{"formula": "YGe3N3", "sg": "P1", "xc": "r2SCAN meta-GGA", "formation energy [eV per atom]": -0.53}
{"formula": "SmTc2Si2", "sg": "I4/mmm", "xc": "r2SCAN meta-GGA", "formation energy [eV per atom]": -0.66}
{"formula": "SbBSeS3", "sg": "P21/c", "xc": "r2SCAN+rVV10", "formation energy [eV per atom]": -0.32}
{"formula": "Mg3O2(SeO3)", "sg": "P-1", "xc": "r2SCAN+rVV10", "formation energy [eV per atom]": -2.18}
{"formula": "Nb4Si", "sg": "P21/m", "xc": "r2SCAN meta-GGA", "formation energy [eV per atom]": -0.39}
{"formula": "Ti5Ge3", "sg": "P63/mcm", "xc": "r2SCAN meta-GGA", "formation energy [eV per atom]": -0.75, "measured": "formation enthalpy = -558.4 kJ/mol, or -0.7234 eV/atom (powder, 298 K, Knudsen effusion mass spectrometry)"}
{"formula": "Cu2MnTiO6", "sg": "P1", "xc": "r2SCAN+U", "formation energy [eV per atom]": -1.83}
{"formula": "Hf2Mn4InGa2C3", "sg": "Cmcm", "xc": "r2SCAN meta-GGA", "formation energy [eV per atom]": -0.34}
{"formula": "SrO2", "sg": "C2/c", "xc": "r2SCAN meta-GGA", "formation energy [eV per atom]": -2.10, "measured": "SrO2 (I4/mmm): formation enthalpy = -633.4 kJ/mol (298 K)"}
{"formula": "Sc3VCr2CH", "sg": "Fd-3m", "xc": "r2SCAN meta-GGA", "formation energy [eV per atom]": -0.13}
{"formula": "Li2MnN2", "sg": "P42/nmc", "xc": "r2SCAN meta-GGA", "formation energy [eV per atom]": -0.45}
{"formula": "CoPd2In3", "sg": "P-3m1", "xc": "GGA-PBEsol", "formation energy [eV per atom]": -0.28}
{"formula": "BaAgTe2", "sg": "C2/c", "xc": "r2SCAN meta-GGA", "formation energy [eV per atom]": -1.10}
{"formula": "Be2AlPN4", "sg": "Pc", "xc": "r2SCAN+rVV10", "formation energy [eV per atom]": -1.34}
{"formula": "CaV6Tc4O24", "sg": "R-3", "xc": "HSE06 hybrid DFT", "formation energy [eV per atom]": -2.21}
{"formula": "MnAl2Sn", "sg": "Cmcm", "xc": "r2SCAN meta-GGA", "formation energy [eV per atom]": -0.06}
{"formula": "Ca3La2N4", "sg": "Pnnm", "xc": "r2SCAN meta-GGA", "formation energy [eV per atom]": -1.12}
{"formula": "ScGe3As5", "sg": "P3m1", "xc": "r2SCAN+rVV10", "formation energy [eV per atom]": -0.36}
{"formula": "Mg11Ni2Mn7Ge10O40", "sg": "R-3m", "xc": "r2SCAN meta-GGA", "formation energy [eV per atom]": -2.22}
{"formula": "Ca2MgS3", "sg": "P-3m1", "xc": "r2SCAN meta-GGA", "formation energy [eV per atom]": -2.18}
{"formula": "CoSbO2(PO4)", "sg": "P21/c", "xc": "r2SCAN+U+rVV10", "formation energy [eV per atom]": -1.87}
{"formula": "In2HfGeTe6", "sg": "P3", "xc": "r2SCAN+rVV10", "formation energy [eV per atom]": -0.50}
{"formula": "Zr2WO7", "sg": "P1", "xc": "r2SCAN+rVV10", "formation energy [eV per atom]": -3.19}
{"formula": "CaMgFe2O5", "sg": "Cmcm", "xc": "r2SCAN+U", "formation energy [eV per atom]": -2.36}